First-principles data

- C6H8N2O4S (space group P21/m): HSE06+D3 volume per atom 10 Å^3/atom
- Fe3Ni (space group P2/m): WC magnetic moment 2.0 Bohr magnetons per atom
- Hf₃Ge₂ (space group P4/mbm), biaxially strained by -2.4% in the (001) plane: DFT (r2SCAN) strain along the (001) plane normal 1.927 %
- Ti2Ta2Nb2C3 (space group C2/m): MACE-MPA-0 (machine-learned potential) enthalpy of formation -0.6 eV/atom
- delafossite CuAlO₂ (space group R3̄m): DFT (LDA) theoretical VBM–CBM gap 2.2 eV
- RbMnSe2 (space group I-4m2): SCAN+rVV10 enthalpy of formation -0.9 eV/atom
- HfO₂ (space group Pmn2₁), +2.25% shear, axes [100] and [010]: TASK theoretical lowest direct bandgap 5.460 eV [experiment: unstrained HfO2 (monoclinic, P21/c): smallest direct gap 5.61 eV (powder, 300 K, diffuse reflectance)]
- CaTiF₆ (space group Fm3̄m), +2% biaxial (001) strain at constant perpendicular cell length: HSE06+BSE binding energy of the lowest Q = 0 exciton 3.824 eV, lowest bright exciton energy 4.344 eV, index of refraction at 589 nm (excitons included) 1.555
- C₄H₅BrClN₃ (space group P1̄), biaxially strained by +1.5% in the (001) plane: rVV10 E_strain 0.462 meV/atom, mean in-plane stress (negative in compression) 0.383 GPa
- Al₄SbSe₃ (space group I4/mmm): DFT (r2SCAN) enthalpy of formation -0.4 eV/atom
- InSe (space group P41212): DFT (r2SCAN) theoretical lowest direct bandgap 1.952 eV [experiment: InSe (hexagonal layered): smallest direct gap 1.4 eV]
- FeCo₂Ni (space group P2/m): r2SCAN+SOC density of states within about 0.2 eV of the Fermi energy 0.710 states/eV per atom, maximum spin magnetic moment on a single atom 2.852 μ_B, magnitude of the largest atomic orbital magnetic moment 0.069 μ_B
- TiZnCd₂ (space group P4/mmm): optB86b-vdW density of states within about 0.2 eV of the Fermi energy 0.931 states/eV per atom, mean carrier speed at the Fermi energy 3.181 10⁵ m/s
- Cd₂Hf₇O₁₆ (space group R3̄): SevenNet-0 (machine-learned potential) volume per atom 12 Å^3/atom
- LaY₂O₄ (space group Cmcm), biaxially strained by +0.75% in the (001) plane: DFT (PBEsol) volume per atom 15 Å^3/atom
- CO₂ (space group Pnma): r2SCAN+D4 volume per atom 14 Å^3/atom [experiment: CO2 (Pa-3): volume 14.82 Å³/atom (150 K, diffraction)]
- CH₇N₇O₄ (space group Pc), at a pressure of 1 GPa: rVV10 (remark: doubtful) directionally averaged hole effective mass (harmonic mean) 4.278 m0
- AuSbO2 (space group P63/mmc): optB88-vdW (remark: without LO-TO splitting) ω_max(Γ) 581 cm⁻¹
- LiTaO3 (space group R-3c), +2.25% shear strain between [0001] and [1-100]: PET-OMAD-S (machine-learned potential) E_strain 1.811 meV/atom, tangential stress 2.551 GPa
- K2TeO4 (space group I4/mmm): DFT (r2SCAN) volume per atom 15 Å^3/atom [experiment: K2TeO4 (Pnma): volume 18.52 Å³/atom (diffraction)]
- ordered Ga₀.₅Al₀.₅As (space group P3m1), in the InAlAs₂ lattice: SCAN0 theoretical VBM–CBM gap 1.6 eV
- Mn4Bi3 (space group C2/m): DFT (r2SCAN) (remark: doubtful) volume per atom 23 Å^3/atom
- CaFeNiSi₂ (space group I4̄m2), biaxially strained by -1% in the (001) plane: DFT (PBEsol) volume per atom 15 Å^3/atom
- ZrAg₃S₄ (space group P4̄3m): DFT (r2SCAN) Voigt-Reuss-Hill Poisson ratio ν_VRH 0.334, longitudinal sound speed in the polycrystalline material 3.047 km/s, transverse elastic wave velocity in the polycrystal 1.520 km/s, θD from the mean sound velocity 166.6 K
- GaS (space group R3̄m), at a pressure of 1 GPa: HSE06+D3 theoretical lowest direct bandgap 2.668 eV, directionally averaged hole effective mass (harmonic mean) 0.440 m0 [experiment: GaS (3-layer polytype, R-3m): band gap 2.55 eV (film, room-temperature photoluminescence)]
- Ti₉Mn₃CN₂ (space group P3̄m1): DFT (PBEsol) volume per atom 14 Å^3/atom
- Ba3Fe3Si2TaO14 (space group P321), spins up-up-down: hybrid DFT (HSE06) theoretical VBM–CBM gap 4.1 eV
- CH2ClI (space group Pna21), -1% biaxial strain in the (001) plane: PET-OMat-S+D3(BJ) (machine-learned potential) volume per atom 19 Å^3/atom [experiment: unstrained CH2ClI (Pna21): volume 20.71 Å³/atom (180 K, diffraction)]
- Ca₄Ni₄Cd (space group C2/m): DFT (LDA) density of states within about 0.2 eV of the Fermi energy 0.540 states/eV per atom
- TiV₃O₈ (space group Pm), +3.6% shear, axes [100] and [010]: DFT (PBEsol) density of states within about 0.4 eV of the Fermi energy 0.360 states/eV per atom, spin polarization near EF 73.29 %, maximum spin magnetic moment on a single atom 1.066 μ_B, E_strain 1.522 meV/atom, tangential stress 0.858 GPa
- Sr2Mg2SiGe (space group Pmc21): B3LYP (remark: doubtful) index of refraction at 589 nm 5.147
- TaAs (space group I4₁md), uniaxial strain ε = +1% along [100]: PET-OMat-S (machine-learned potential) E_strain 0.984 meV/atom, stress along the uniaxial loading direction (positive for tension) 1.754 GPa